First-principles data

1. ordered Hf<sub>0.75</sub>Zr<sub>0.25</sub>O<sub>2</sub> (C2/m, #12), -1% biaxial strain in the (001) plane: PBE volume per atom 12.5 A^3/atom
2. rutile-type MgF<sub>2</sub>: revPBE softest optical mode frequency at q = 0 (negative if unstable) 84.73 cm^-1
3. AlGa<sub>2</sub>N<sub>3</sub> (P3m1, #156), -1% uniaxial strain along [11-20]: HSE06@PBE calculated energy gap 3.67 eV; vs expt.: AlGa2N3 (alloy, P63mc): band gap 4.09 eV (film, photoluminescence peak)
4. NiTiLa<sub>2</sub>O<sub>6</sub> (Fm-3m, #225): PBEsol ΔH<sub>f</sub> -2.86 eV per atom
5. NbTiO<sub>4</sub> (P-4m2, #115), at 6 GPa: PBEsol DOS within ~0.2 eV of E<sub>F</sub> 0.705 states/eV per atom, spin polarization ratio near the Fermi energy 83.90 %, highest spin magnetic moment among all atomic sites 0.344 μ_B
6. ordered W<sub>0.5</sub>Mo<sub>0.5</sub>Se<sub>2</sub> (Cc, #9): optB88-vdW calculated energy gap 0.96 eV; vs expt.: W0.5Mo0.5Se2 (monolayer, P63/mmc): optical gap 1.57 eV (monolayer, 300 K, photoluminescence)
7. CrGeO<sub>4</sub> (Cmmm, #65): revPBE (remark: doubtful: it includes the strain energy of another functional's geometry) ΔH<sub>f</sub> -1.58 eV per atom
8. wurtzite BP (P63mc): WC orientationally averaged effective hole mass (harmonic average) 0.363 mₑ, Voigt–Reuss–Hill shear modulus 164.1 GPa, modulus of elasticity (Hill average) 372.9 GPa, single-crystal elastic constant C11 414.0 GPa, single-crystal elastic constant C12 64.13 GPa; vs expt.: BP (F-43m): shear modulus 136 GPa, Young's modulus 324 GPa
9. Ge<sub>3</sub>N<sub>4</sub> (I-43d, #220), -1.5% biaxial strain in the (111) plane: PBEsol volume per atom 11.0 A^3/atom
10. Pr2TiAlO6 (R-3): SevenNet-0 (machine-learned potential) ΔH<sub>f</sub> -3.20 eV per atom
11. PbI<sub>2</sub>, sheet, +1% biaxial strain in its plane: PBEsol softest optical mode frequency at q = 0 (negative if unstable) 60.82 cm^-1
12. GaB<sub>3</sub>N<sub>2</sub>Sb<sub>2</sub> (Cm, #8): PBE+D3(BJ) avg. 1NN shell distance (Sb site) 2.420 Å
13. tetragonal CsO<sub>2</sub>, -2.4% biaxial strain in the (001) plane: r2SCAN softest optical mode frequency at q = 0 (negative if unstable) 156.6 cm^-1
14. InScYN<sub>3</sub> (P3m1, #156): GW (G0W0 from PBE) calculated minimum direct energy gap 2.884 eV
15. cubic perovskite BaLiF<sub>3</sub>, +1.5% shear strain between [110] and [001]: PBEsol mean NN distance 2.138 Å, minimum first-shell coordination distance d<sub>min</sub> of F 1.977 Å, maximum first-shell bond length around fluorine 1.977 Å
16. TiSiO<sub>4</sub> (Cmmm, #65): revPBE average electron effective mass 0.81 mₑ